Computed values

HfLi2Cl6 (R-3) / SevenNet-l3i5+D3(BJ) (machine-learned potential) (remark: without LO-TO splitting) / highest zone-center phonon frequency: 322 cm⁻¹
RhLiF4 (Cmmm) / PET-MAD-S 1.6 (machine-learned potential) (remark: without LO-TO splitting) / highest zone-center phonon frequency: 560 cm⁻¹
LiSr2NTe (P4/mmm) / RPA@r2SCAN / formation energy: -1.2 eV per atom
SnAuPd4 (C2/m), [001] axis strained uniaxially by +1.5% / rev-vdW-DF2 / volume: 16 Å³ per atom
PdTi2ScN (I4/mcm) / DFT-PBEsol / elastic constant C33: 262.6 GPa / elastic constant C44: 74.57 GPa / Poisson's ratio (Hill average): 0.293 / longitudinal speed of sound in a polycrystal: 6.830 km/s / transverse speed of sound in a polycrystal: 3.696 km/s / elastic Debye temperature: 507.5 K
Al4YIn (P-3m1) / DFT-HSE06 (remark: doubtful: it includes the strain energy of another functional's geometry) / formation energy: -0.2 eV per atom
GaCd2LiTe4 (I-42m), pressurized to 1.5 GPa / AM05 / volume: 31 Å³ per atom
Ta3VW4 (P4/mmm) / DFT-PBEsol / elastic constant C33: 395.5 GPa / elastic constant C44: 62.85 GPa / Poisson's ratio (Hill average): 0.369 / longitudinal speed of sound in a polycrystal: 4.579 km/s / transverse speed of sound in a polycrystal: 2.086 km/s / elastic Debye temperature: 278.0 K
HfZr2S4Se2 (Cm) / r2SCAN+D3(BJ) (remark: doubtful) / mean electron effective mass: 0.63 electron masses
MnRb2Cl5Br (I4mm) / DFT-PBEsol / elastic constant C44: 9.10 GPa / largest spin moment on one atom: 2.809 μB / Poisson's ratio (Hill average): 0.266 / longitudinal speed of sound in a polycrystal: 2.659 km/s / transverse speed of sound in a polycrystal: 1.502 km/s / elastic Debye temperature: 166.0 K
TiSi2C3 (P3m1), at 10 GPa / TM / volume: 11 Å³ per atom
SnCaO3 (R-3), +2% (0001) biaxial strain / DFT-PBEsol / lowest optical phonon at the zone centre (negative if imaginary): 149.3 cm⁻¹ / mean electronic relative permittivity: 4.013 / long-wavelength refractive index (mean over directions): 2.003 / birefringence (extraordinary less ordinary index): -0.124
CdNaPTe4 (I-4) / DFT-HSE06 / computed smallest direct gap: 1.929 eV
Nb2Ru3Co (R-3m) / DFT-PBEsol / volume: 14 Å³ per atom
AlPd3Ca2 (R-3m) / DFT-HSE06 / elastic constant C33: 163.7 GPa / elastic constant C44: 19.83 GPa / Poisson's ratio (Hill average): 0.326 / longitudinal speed of sound in a polycrystal: 4.610 km/s / transverse speed of sound in a polycrystal: 2.343 km/s / elastic Debye temperature: 292.4 K
GaAuMg2Se4 (I-42m), pressurized to 4 GPa / PET-OMat-S+D3(BJ) (machine-learned potential) / lowest optical phonon at the zone centre (negative if imaginary): -25.72 cm⁻¹
Ba2Fe2Rh2As3P (C2) / DFT-r2SCAN / mean distance from the P site to its 4 nearest neighbours: 2.255 Å
PtZrSSe3 (Pm) / GFN1-xTB (tight binding) (remark: doubtful: it relaxed to a cell whose proportions differ from the given one's by over 8%) / computed smallest direct gap: 0.488 eV
WN (P-62m) / DFT-r2SCAN / density of states within about 0.2 eV of the Fermi level: 0.780 states/eV per atom / Drude plasma energy (mean over directions): 5.134 eV / Drude plasma energy (in the basal plane): 5.049 eV / Drude plasma energy (along c): 5.300 eV / resistivity times mean free path, ρλ (mean over directions): 7.680 10⁻¹⁶ Ω m² / resistivity times mean free path, ρλ (in the basal plane): 9.050 10⁻¹⁶ Ω m²
NaAg3ZrS4 (P-43m) / r2SCAN+rVV10 / mean electron effective mass: 0.34 electron masses
ScLaO3 (P-6m2), at the lattice parameters of LaYO3 / DD-r2SCANH+SOC / computed smallest direct gap: 4.451 eV [experiment: unstrained ScLaO3 (Pnma): band gap = 6.0 eV (onset of optical conductivity)]
CoPdNi4 (F-43m) / mBEEF (remark: doubtful) / net magnetic moment: 0.8 μB per atom
NiPdGe2Si2 (R-3m) / SevenNet-0 (machine-learned potential) (remark: doubtful: it relaxed to a cell whose proportions differ from the given one's by over 8%) / shear modulus (Hill average): 11.35 GPa / Young's modulus (Hill average): 33.00 GPa / elastic constant C11: 119.6 GPa / elastic constant C12: 108.9 GPa / elastic constant C13: 117.8 GPa / elastic constant C33: 198.2 GPa
PdLa2Si (Amm2), at the lattice parameters of La2CuSi / DFT-PBEsol / electron-phonon coupling constant λ: 0.915 / electrons' mean free path at 300 K: 1.952 nm
Ge9C (R3m), [0001] axis strained uniaxially by -0.8% / DFT-r2SCAN / lowest optical phonon at the zone centre (negative if imaginary): 50.97 cm⁻¹
ZrMnAu2Se4 (Fmm2) / HISS / largest spin moment on one atom: 4.602 μB
AgAu2Si (R-3m) / DFT-PBEsol (remark: without LO-TO splitting) / highest zone-center phonon frequency: 290 cm⁻¹
PtS (P42/mmc) / GFN1-xTB (tight binding) (remark: doubtful: it relaxed to a cell whose proportions differ from the given one's by over 8%) / volume: 19 Å³ per atom [experiment: volume = 18.36 Å³/atom (diffraction)]
SnTi2Sr3O9 (P-3m1), [11-20] axis strained uniaxially by -1.2% / evGW@r2SCAN / computed band gap: 5.4 eV
CuNiIrBa (R3m) / DFT (LDA) / density of states within about 0.2 eV of the Fermi level: 0.728 states/eV per atom / mean Fermi velocity: 2.368 10⁵ m/s
Pb3FeSeTe3 (R3m) / SevenNet-l3i5 (machine-learned potential) (remark: not the ground state) / formation energy: -0.2 eV per atom
PtTe (R-3m), +1.6% (0001) biaxial strain / r2SCAN+D3(BJ) / lattice constant a: 4.019 Å / lattice constant c: 19.79 Å / density: 11.62 g/cm³ / mean distance to the nearest neighbour: 2.613 Å / shortest distance from Pt to its first shell of neighbours: 2.613 Å / longest distance from Pt to its first shell of neighbours: 2.737 Å [experiment: unstrained PtTe (R-3m): a = 3.958, c = 19.819 Å (295 K, powder X-ray diffraction)]